BaCdO$_{6}$Ti$_{2}$ [R3] by r2SCANh => E$_{f}$ -2.93 eV/atom
B$_{6}$CaHg$_{2}$O$_{12}$ [P-1] by HSE06 => calculated electronic band gap 4.65 eV
BiSI [C2/m] by rev-vdW-DF2 => volume per atom 31.3 Å3/atom [measured: BiSI (Pnma): volume 29.62 Å³/atom (diffraction)]
AlB$_{4}$Mn$_{4}$ [Immm] by r2SCAN => shear modulus 153 GPa, E 345 GPa
AsAuSn [Cc] by optB86b-vdW => density 8.75 g/cm^3, formation energy with respect to competing phases 6 meV/atom
AgAl$_{2}$Li$_{2}$ [R-3m] by r2SCAN => volume per atom 15.2 Å3/atom
KHS [R3m] by r2SCAN+rVV10 => volume per atom 22.4 Å3/atom
rutile-type O$_{2}$Zr by PBEsol => magnetic moment 0.00 μB/atom
Cs$_{2}$Hf$_{2}$KS$_{10}$Sc$_{3}$ [C2/m] by HSE06 => calculated electronic band gap 2.58 eV
Ac$_{2}$O$_{9}$Zr$_{3}$ [P2/c] by r2SCAN => volume per atom 15.1 Å3/atom
CFeY [P4$_{2}$/mmc] by r2SCAN => magnetic moment 0.00 μB/atom
ordered TlI$_{0.5}$Br$_{0.5}$ [Cmcm] by r2SCAN+rVV10 => m*$_{DOS}$,e 0.63 m₀, smallest principal value of the conduction-band effective mass tensor 0.40 m₀, heaviest principal electron mass 0.43 m₀, splitting between the lowest and next conduction bands at the conduction band minimum 0.46 eV, DOS effective mass m$_{d}$* for holes 1.13 m₀, lowest hole effective mass in any crystal direction 0.29 m₀